{"compound": "W5Mo2C7", "space_group": "Cm", "system": "+1.2% uniaxial strain along [001]", "method": "vdW-DF-cx", "average DOS within approximately ±0.4 eV of the Fermi level [states/eV per atom]": 0.177}
{"compound": "TiMoN2", "space_group": "P-6", "system": "-1.5% [1-100] uniaxial strain, lateral dimensions fixed", "method": "GGA-PBEsol", "average DOS within approximately ±0.4 eV of the Fermi level [states/eV per atom]": 0.181, "elastic strain energy [meV atom⁻¹]": 3.933, "applied uniaxial stress (σ > 0 for tension) [GPa]": -7.940}
{"compound": "daubréelite (FeCr2S4)", "system": "4 GPa", "expt.": "FeCr2S4 (Fd-3m): ordered moment = 3.69 μB (for Fe, at 4 K, by neutron diffraction, on a powder)", "method": "vdW-DF-cx", "average DOS within approximately ±0.4 eV of the Fermi level [states/eV per atom]": 0.501, "electron spin polarization in an energy window around E_F [%]": 81.14, "maximum spin magnetic moment on a single atom [μ_B]": 2.908}
{"compound": "NbWMo2S8", "space_group": "Pmm2", "system": "under +1.5% shear between [100] and [001]", "method": "r²SCAN+rVV10", "average DOS within approximately ±0.4 eV of the Fermi level [states/eV per atom]": 0.269}
{"compound": "HfZr5N6", "space_group": "P-6m2", "method": "WC", "average DOS within approximately ±0.4 eV of the Fermi level [states/eV per atom]": 0.276}
{"compound": "Fe2Re", "space_group": "P6_3/mmc", "method": "GGA-PBEsol", "average DOS within approximately ±0.4 eV of the Fermi level [states/eV per atom]": 1.095, "electron spin polarization in an energy window around E_F [%]": 13.15, "maximum spin magnetic moment on a single atom [μ_B]": 1.348}
{"compound": "perovskite LaTiO3", "space_group": "Pnma", "method": "GGA-PBEsol", "average DOS within approximately ±0.4 eV of the Fermi level [states/eV per atom]": 0.407}
{"compound": "NbMo3N4", "space_group": "P-6m2", "system": "ordered P-6m2 structure with 12% unlike-atom pairs", "method": "GGA-PBE", "average DOS within approximately ±0.4 eV of the Fermi level [states/eV per atom]": 0.457, "relative energy vs. P-3m1 ordering [meV atom⁻¹]": -0.133}